Compound & Symmetry & System & Functional & Volume [Å³/atom] & measured \\
\hline
iron nickel cobalt germanide (FeNiCo2Ge8) & Immm & - & DFT (PBEsol) & 16.4 & - \\
Co7Al & Fm-3m & +0.75% uniaxial strain along [001] & PET-OMat-S (machine-learned potential) & 11.1 & - \\
In3NAs2 & I-4m2 & - & PET-MAD-S 1.6 (machine-learned potential) & 23.4 & - \\
Sc4CS3 & Cmmm & - & r2SCAN+rVV10 & 16.4 & - \\
calcium tin oxide (CaSnO3) & Imma & - & rigid-ion Morse (force field) & 12.5 & CaSnO3 (Pm-3m): volume 10.97 Å³/atom (diffraction) \\
mercury fluoride (HgF) & I4/mmm & pressure: 2 GPa & r2SCAN+D3(BJ) & 17.3 & HgF (I4/mmm) at ambient pressure: volume 18.25 Å³/atom (diffraction) \\
hafnium gallium carbide (Hf2GaC) & R3m & - & PET-OMAD-S (machine-learned potential) & 16.0 & - \\
LaRuSn intermetallic & P4/nmm & - & rev-vdW-DF2 & 25.6 & - \\
NaAu intermetallic & Cmcm & - & SOGGA11 & 21.9 & - \\
potassium copper telluride (KCuTe) & Cmcm & - & r2SCAN+D3(BJ)-ATM & 39.8 & KCuTe (P63/mmc): volume 28.57 Å³/atom (diffraction) \\
cesium bismuth fluoride (CsBi2F7) & Cmmm & pressure: 7.5 GPa & r2SCAN meta-GGA & 17.5 & - \\
Ta2O5 & Pbam & - & HSE06 hybrid DFT & 17.7 & Ta2O5 (Pmmm): volume 12.73 Å³/atom (diffraction) \\